DFT results

Crystal & Space group & Theory & Average volume per atom [A^3/atom] & expt. \\
\hline
Bi2Se3 & P21/m & r2SCAN+SOC & 32.0 & Bi2Se3 (R-3m): volume = 28.38 Å³/atom (diffraction) \\